With LDA, we obtain for Ni₂B in I4/mcm, tetragonal a volume of 8.2 Å³/atom. As measured, it has a volume of 8.82 Å³/atom (diffraction).

With PBE+D3, we obtain for EuZn₂P₂ in P3̄m1, trigonal a longitudinal speed of sound of 4.71 km/s, a transverse speed of sound of 2.72 km/s and a Debye temperature of 336 K.

Calculations on hexagonal P₄O₁₀ with GGA-PBE yield a volume of 19.4 Å³/atom. In the lab, it shows a volume of 14.59 Å³/atom (diffraction).

Calculations on LaAu₂Ge₂ in I4/mmm, tetragonal with revPBE yield a lattice constant a of 4.527 Å and a lattice constant c of 10.659 Å. As measured, it has a = 4.422, c = 10.45 Å (ThCr2Si2-type tetragonal, 300 K, powder XRD).

Calculations on olivine-type Cd2GeO4 in Pnma (on the r2SCAN structure) with LAK yield a calculated band gap of 1.90 eV. Experimentally, it has a band gap of 3.15 eV (indirect).

Calculations on Tl₂Hg₃Te₄ in C2/c, monoclinic with vdW-DF3-opt2 yield a volume of 32.3 Å³/atom. As measured, it has a volume of 31.42 Å³/atom (293 K, diffraction).

With GGA-PBEsol, we obtain for GdRh in Pm-3m a net magnetic moment of 3.51 μB/atom. Experiment gives GdRh (phase not stated) a saturation moment per atom of 3.3 μB (4.2 K).

With BLYP, we obtain for cubic perovskite TlMnCl3 in Pm-3m a spin moment of Mn of 4.30 μB. In experiments on TlMnCl3 (phase not stated), the ordered moment is 4.7 μB (for Mn, 4.2 K, neutron diffraction).

With r²SCAN-L, we obtain for antimonselite (Sb₂Se₃) (remark: without LO-TO splitting) a highest zone-center phonon frequency of 228 cm-1. Measurements on Sb2Se3 (Pnma) find a highest zone-centre phonon of 213.3 cm⁻¹ (orthorhombic Pbnm, single crystal, Raman spectroscopy).

Calculations on FeB-type YNi in Pnma with GGA-PBE yield a volume of 20.4 Å³/atom. As measured, it has a volume of 20.34 Å³/atom (diffraction).

With MS2, we obtain for AgBiP2S6 in P-1 (remark: it relaxed far from the starting structure) a calculated band gap of 1.40 eV. Experimentally, it has a band gap of 1.7 eV (powder, 295 K, diffuse reflectance).

With r²SCANh, we obtain for ZrO2 in P42/nmc a lattice constant a of 3.593 Å and a lattice constant c of 5.209 Å. When it is measured, a = 5.11 Å (tetragonal, face-centred fluorite-type cell).

With optB88-vdW, we obtain for chalcopyrite CuAlS₂ a bulk modulus of 82 GPa. In experiments on it, the bulk modulus is 94 GPa (chalcopyrite).

With GGA-PBEsol, we obtain for hexagonal WC in P6̄m2, hexagonal a longitudinal speed of sound of 7.13 km/s, a transverse speed of sound of 4.33 km/s and a Debye temperature of 652 K. In experiments on WC (P-6m2), the longitudinal speed of sound is 6655 m/s, the transverse speed of sound is 3980 m/s and the Debye temperature is 493 K (hexagonal, calorimetric, computed per mole of metal atoms, not per mole of all atoms, low-temperature specific heat).

With rVV10, we obtain for Co₃Al₂Si₃O₁₂ garnet (remark: in its own antiferromagnetic order) a net magnetic moment of 0.00 μB/atom.

Calculations on Cr₂SiO₄ in Fddd, orthorhombic with HSE yield a calculated band gap of 3.94 eV.